Calculated properties

Calculations on Ba2LiAuAs2 in P-6m2 (-2% biaxial strain in the (10-10) plane) with HSE06 yield a V/N of 26.5 Å³ per atom. With r2SCAN+SOC, we obtain for Nb<sub>6</sub>C<sub>2</sub>ON<sub>3</sub> in Cm a V/N of 11.7 Å³ per atom. With PBEsol, we obtain for TiRuSi<sub>2</sub> in Pmn2<sub>1</sub> a V/N of 13.6 Å³ per atom. Calculations on Al<sub>2</sub>PSb in R3m (under biaxial strain of +1.2% in the (0001) plane) with PBEsol yield a V/N of 24.9 Å³ per atom. Calculations on BaCa<sub>2</sub>PAs in P4mm with PET-OMAD-S+D3(BJ) (machine-learned potential) yield a V/N of 33.7 Å³ per atom. Calculations on YZr<sub>2</sub> in R-3m with optPBE-vdW yield a V/N of 25.9 Å³ per atom. With r2SCAN, we obtain for BaAgI<sub>5</sub>Br in P1 a V/N of 45.8 Å³ per atom. With rev-vdW-DF2, we obtain for LuAl<sub>2</sub>Si<sub>2</sub> in P-3m1 (under biaxial strain of +1.6% in the (0001) plane) a V/N of 19.6 Å³ per atom. Calculations on Ta<sub>3</sub>Ni<sub>2</sub> in I4/mmm with PET-OMat-S (machine-learned potential) yield a V/N of 15.3 Å³ per atom. With PBEsol, we obtain for Rb<sub>2</sub>KAt<sub>3</sub> in P-3m1 a V/N of 50.1 Å³ per atom. Calculations on K<sub>2</sub>AlInO<sub>4</sub> in P2/m with vdW-DF-cx yield a V/N of 13.0 Å³ per atom. With r2SCAN+SOC, we obtain for SrBi<sub>2</sub>S<sub>6</sub> in P-31m a V/N of 28.2 Å³ per atom. Calculations on PdSiSO<sub>2</sub> in Pmma (P = 4 GPa) with r2SCAN+rVV10 yield a V/N of 11.4 Å³ per atom. As measured, Cr3Si (Pm-3n) has a volume of 11.81 Å³/atom (diffraction). With r2SCAN, we obtain for Cr<sub>3</sub>Si in Pm-3n a V/N of 11.2 Å³ per atom. With PBEsol, we obtain for InAl<sub>2</sub>NP<sub>2</sub> in Cm a V/N of 17.9 Å³ per atom. Calculations on Si<sub>2</sub>ClF<sub>5</sub> in I4mm with SevenNet-0 (machine-learned potential) (remark: doubtful: it relaxed to a cell whose proportions differ from the given one's by over 8%) yield a V/N of 23.4 Å³ per atom. Calculations on Ta<sub>3</sub>V<sub>3</sub>CN<sub>2</sub> in P3m1 with r2SCAN+SOC yield a V/N of 12.1 Å³ per atom. With LDA, we obtain for MgCdHgS3 in Cm a V/N of 23.4 Å³ per atom. Calculations on CsMg<sub>2</sub>Cl<sub>5</sub> in C2 with PBEsol yield a V/N of 31.8 Å³ per atom. With SG4, we obtain for NiTeSe in Pmn2<sub>1</sub> a V/N of 19.3 Å³ per atom. With LDA, we obtain for Ga2Te3 in Cm a V/N of 30.1 Å³ per atom. With BEEF-vdW, we obtain for CsKPdCl<sub>4</sub> in Pmmm (under biaxial strain of -3% in the (001) plane) a V/N of 34.1 Å³ per atom. Calculations on LaLiSTe in R-3m (+1.5% biaxial strain in the (10-10) plane) with r2SCAN+SOC yield a V/N of 28.4 Å³ per atom. Calculations on Ba2CdSeO6 in Fm-3m with HSE06 yield a V/N of 13.6 Å³ per atom.